Calculated properties

According to r2SCAN, monoclinic S2Se3TeZn6 (space group P2) has a theoretical band gap Eg of 1.00 eV. According to PBE, hexagonal tungsten mononitride (11-20) (space group P-6m2) (d_slab = 5.7 Å) (remark: doubtful) has an electronic density of states near the Fermi level (within about 0.2 eV) of 0.348 states/eV per atom. At the PET-OMat-S (machine-learned potential) level, WC-type niobium nitride (11-20) (space group P-6m2) (d_slab = 8.9 Å) shows a surface energy per unit area of 2.73 J/m². At the PBE+D3 level, rhombohedral BrCu2Se (11-20) (space group R3m) (d_slab = 3.9 Å) shows an electron work function of 5.56 eV. Measurements on Rh2Sn (Pnma) find a = 5.52, b = 4.221, c = 8.209 Å (diffraction, on the paper's own axes). At the PBEsol level, orthorhombic intermetallic Rh2Sn (space group Pnma) shows a lattice constant a of 5.517 Å, a unit-cell edge length b of 4.198 Å and a cell length c of 8.025 Å. At the PBE level, trigonal SnTi3O8 (tin titanium oxide) (space group P3m1) shows a formation energy from the elements of -2.52 eV atom⁻¹. At the r2SCAN level, orthorhombic GeO8Si3 (space group Cmmm) shows a lattice constant a of 5.972 Å, a unit-cell edge length b of 6.018 Å and a cell length c of 5.454 Å. At the RPBE level, Cd substituting for Fe (site 1 of 2) in LaBiFe2O6 (space group R3) (1 in 6) shows a total spin magnetic moment of the cell of 4 Bohr magnetons and a largest on-site spin moment of 3.778 Bohr magnetons. According to PBE+U+D3(BJ), a two-dimensional (2D) nanosheet of tetragonal CuSnO2 (copper tin oxide) (space group P4mm) (number of layers: 4) has an electron work function of 5.06 eV. According to PBE, a (110) slab of tetragonal ScYN2 (scandium yttrium nitride) (space group P4/mmm) (d_slab = 9.4 Å) has an electron affinity of 3.03 eV. At the PBE level, a (110) slab of orthorhombic TiTaSi4 (titanium tantalum silicide) (space group F222) (d_slab = 8.3 Å) shows an electron work function of 4.21 eV. According to PBE, the (100) surface of Ti2IrNiGe2 (space group Pmn21) (7.7 Å film) has an avg. NN distance rNN of 2.445 Å, a separation of the film's two opposite outermost atomic planes of 6.815 Å and a minimum nearest-neighbour distance of 2.327 Å.